Computed values

Q: What does r2SCAN+rVV10 give for Rb2PuCl6 [P63mc] (remark: the magnetic order is undecided)?
A: The maximum local magnetic moment is 3.85 Bohr magnetons, the saturation magnetization is 0.17 T and the energy by which FM order is favored over the best competing order is 0.0 meV per magnetic atom.

Task: estimate the DFT (r2SCAN) result for BaCuAs [P-6m2].
Answer: theoretical density 6.10 g/cm³, decomposition energy ΔEd (compound minus competing phases) -34 meV/atom and crystal binding energy relative to isolated atoms 3.83 eV per atom

Task: estimate the r2SCAN+rVV10 result for RbNbTe₃ [Pnna].
Answer: ΔEf -0.74 eV per atom

Q: What does DFT (PBE) give for La5Cu2O10 [I4/mmm]?
A: The theoretical density is 6.44 g/cm³, the decomposition energy ΔEd (compound minus competing phases) is 61 meV/atom, the crystal binding energy relative to isolated atoms is 6.11 eV per atom and the density of states at the Fermi level is 0.46 per eV per atom.

Q: What does r2SCAN+U give for YBO₃ [R3̄c]?
A: The volume is 11.9 A^3/atom.
In experiments on YBO3 (Cmcm), the volume is 10.89 Å³/atom (diffraction).

Task: estimate the DFT (r2SCAN) result for CuCo₂VS₄ [Cmm2].
Answer: ΔEf -0.69 eV per atom

Task: estimate the DFT (r2SCAN) result for Ti2Co [I4/mcm].
Answer: volume 14.7 A^3/atom
Measurements on Ti2Co (Fd-3m) find a volume of 12.70 Å³/atom (diffraction).

Q: What does DFT (r2SCAN) give for Co₂₁Os₂B₆ [Fm3̄m]?
A: The calculated band gap is 0.00 eV.

Q: What does r2SCAN+rVV10 give for BaF₂ [Cmc2₁]?
A: The theoretical density is 5.78 g/cm³, the decomposition energy ΔEd (compound minus competing phases) is 69 meV/atom and the crystal binding energy relative to isolated atoms is 5.49 eV per atom.
When BaF2 (Fm-3m) is measured, the density is 4.89 g/cm³ (printed as specific gravity) and the cohesive energy is 5.297 eV per atom.

Task: estimate the DFT (r2SCAN) result for Hg2Pt3O8 [C2/m].
Answer: theoretical density 10.71 g/cm³, decomposition energy ΔEd (compound minus competing phases) 15 meV/atom and crystal binding energy relative to isolated atoms 3.68 eV per atom

Task: estimate the r2SCAN+rVV10 result for RbTaBr₆ [R3̄].
Answer: calculated band gap 2.24 eV

Task: estimate the r2SCAN+rVV10 result for Cs₂PdF₆ [P3̄m1].
Answer: shear modulus 15 GPa and Young modulus 38 GPa

Task: estimate the DFT (r2SCAN) result for CaNi₂As₂ [I4/mmm].
Answer: bulk elastic modulus 94 GPa

Task: estimate the PBEsol+DMFT at 600 K with a fixed double counting result for Fe3NiN [Pm-3m] (double counting: fixed, kelvin: 600).
Answer: relative DMFT spectral weight of the magnetic ions at the poorer gap edge (taken as 0 for no gap or a gap set by a wide band) 0.0 %

Q: What does DFT (r2SCAN) give for LaRh₂As₂ [P4/nmm]?
A: The theoretical density is 8.81 g/cm³, the decomposition energy ΔEd (compound minus competing phases) is -16 meV/atom, the crystal binding energy relative to isolated atoms is 5.18 eV per atom and the density of states at the Fermi level is 0.52 per eV per atom.

Task: estimate the DFT (r2SCAN) result for Ti₂FeRh [Fm3̄m].
Answer: calculated band gap 0.00 eV

Q: What does r2SCAN+U fit to orders give for Ni₇O₈ [Fm3̄m] (transition: Néel)?
A: The Curie-Weiss temperature from energy mapping is -418 K, the spin-wave bandwidth (total-energy mapping method) is 114 meV and the magnon speed from a fit to the energies of magnetic configurations is 38.8 km/s.

Task: estimate the DFT (r2SCAN) result for ClOF₃ [Cm].
Answer: ΔEf -0.51 eV per atom

Task: estimate the r2SCAN+U result for NiMnSb₂O₈ [Imm2].
Answer: volume 10.7 A^3/atom

Q: What does r2SCAN+U give for FeF₃ [P6₃/mcm]?
A: The theoretical density is 3.32 g/cm³ and the decomposition energy ΔEd (compound minus competing phases) is 254 meV/atom.
When FeF3 (D0_12, R-3c) is measured, the density is 3.52 g/cm³.

Task: estimate the r2SCAN+U result for LiVCl3 [R3c].
Answer: energy by which FM order is favored over the best competing order 2 meV per magnetic atom

Q: What does DFT (r2SCAN) give for Th₂Al [I4/mcm]?
A: The bulk elastic modulus is 70 GPa.

Q: What does PET-OMat, by classical dynamics give for ZnNi₃Fe₂O₈ [Cm] (temperature: 800)?
A: The mean CLTE, 300 K to 800 K (MD, universal potential) is 11.7 10⁻⁶/K.

Task: estimate the DFT (r2SCAN) result for Na4CuF6 [P-1].
Answer: calculated band gap 1.63 eV